DFT results

RbKTlFeO4 in I-4 was studied in GW (G₀W₀@r²SCAN) (remark: not the ground state), where its calculated band gap E_g equals 1.5 eV.

Within HSE06, CdZn2Te3 in Cmc21, No. 36 is found to have a calculated band gap E_g of 1.9 eV.

ordered Cd0.5Zn0.5S in I-42d, No. 122 was studied in HSE12s, where its calculated band gap E_g equals 2.7 eV.

A (100) film of SrScSn (about 7 Å thick (on the ordered crystal's own axes), with Mn for the outermost Sc) was studied in PBEsol, where its calculated band gap E_g equals 0.0 eV.

Within PBEsol, the (110) surface of PbBiO2Cl in Cmcm (20.4 Å film) is found to have a calculated band gap E_g of 2.1 eV. Experimentally, PbBiO2Cl (Cmcm) has an optical gap of 2.45 eV (at an unstated temperature, by diffuse reflectance, on a powder).

Within PBEsol, MgZn5S2Se4 in Cm, No. 8 is found to have a calculated band gap E_g of 1.5 eV.

The (010) surface of ZrTi3N2 in Amm2 (6.9 Å film) was studied in HSE06, where its calculated band gap E_g equals 0.0 eV.

Cs2K2SnGeF12 in C2, No. 5 was studied in DD-r²SCANH, where its calculated band gap E_g equals 12.0 eV.